Calculated properties

hexagonal MoReS4 [#187]; PBE+D3(BJ); E_form: -0.70 eV/atom
cubic Al2Ti [#225]; PBE; volume: 20.0 A^3/atom [measured: Al2Ti (Cmmm): volume = 16.09 Å³/atom (diffraction)]